First-principles data

intermetallic CuAl4 [Ccce, #68], in the unit cell of PtAl4 / r²SCAN / calculated bandgap energy 0.00 eV
MgZn2O3 (magnesium zinc oxide) [R3, #146], pressurized to 15 GPa / HSE06@PBE / calculated bandgap energy 3.63 eV; vs experiment: MgZn2O3 (alloy, P63mc): band gap 3.99 eV (film, optical transmission)
VFeN2 [P-4m2] / GGA-PBEsol / calculated bandgap energy 0.00 eV
AlB2-type YB2, +1.6% equibiaxial strain in (0001) / GGA-PBE / calculated bandgap energy 0.00 eV; vs experiment: unstrained YB2 (P6/mmm): band gap 0 eV (metallic, no gap)
PbSe (lead selenide), freestanding sheet / HSE06+D3(BJ) / calculated bandgap energy 2.56 eV
LiBiSe2 [R3m] / GGA-PBE / calculated bandgap energy 1.12 eV
Ba1 Mg1 O7 Se2 [Ama2, #40] / HSE06@PBE / calculated bandgap energy 2.20 eV
Sb4 Te9 Y2, freestanding sheet, in the unit cell of Bi2Sb4Te9 / r²SCAN / calculated bandgap energy 1.22 eV
Ca1 Cd1 Ge1 P2 [P63mc, #186], uniaxial strain ∥ [11-20]: -1% / GGA-PBE (remark: doubtful: so small a gap may close between the k-points) / calculated bandgap energy 0.04 eV
ordered Ta0.75Nb0.25C [C2/m, #12], +2% equibiaxial strain in (001) / DFT-LDA / calculated bandgap energy 0.00 eV
WMo3S4Se4 [P3m1], +5.4% shear strain between [11-20] and [1-100] / HSE06@PBE / calculated bandgap energy 0.88 eV
intermetallic PdCu4Al4Sn [Cm, #8] / GGA-PBE / calculated bandgap energy 0.00 eV
intermetallic ScHf5 [P-62m, #189] / DFT-LDA / calculated bandgap energy 0.00 eV
La1 Nb1 O8 Si2 [I-4m2, #119], +2.4% equibiaxial strain in (100), other strain components zero / HSE06@PBE / calculated bandgap energy 4.03 eV
Cs3GaO3 (cesium gallium oxide) [C2/m, #12] / HSE06@PBE / calculated bandgap energy 4.54 eV
Ge2 Hf1 O8 Sn1 [I-4, #82] / HSE06@PBE / calculated bandgap energy 3.78 eV
ScTeCl, sheet, -2% uniaxial strain along a shortest lattice vector / GGA-PBEsol / calculated bandgap energy 2.03 eV
BiScO3 [R3c], -1.5% biaxial strain in the (0001) plane / GGA-PBE / calculated bandgap energy 2.95 eV
ordered Sn0.5Ge0.5Se0.5Te0.5 [Pm, #6], pressurized to 1 GPa / HSE06@PBE / calculated bandgap energy 0.45 eV
ordered Ge0.5Si0.5C [P-4m2, #115], -1.5% equibiaxial strain in (001) / GGA-PBE / calculated bandgap energy 1.36 eV
CsKMgSe2 (cesium potassium magnesium selenide) [P-4m2, #115], pressurized to 3 GPa / GW (G0W0 from PBE) / calculated bandgap energy 3.07 eV
Ga2 Ge1 Mg1 N4 [I-4, #82], +1.5% equibiaxial strain in (110) / PBE0@PBE / calculated bandgap energy 3.61 eV
CsPbBr3 (cesium lead bromide) [Pnma, #62] / HSE06@PBE / calculated bandgap energy 3.56 eV
SnSi11 (tin silicide) [P3m1, #156], -0.75% equibiaxial strain in (0001) / GGA-PBEsol / calculated bandgap energy 0.00 eV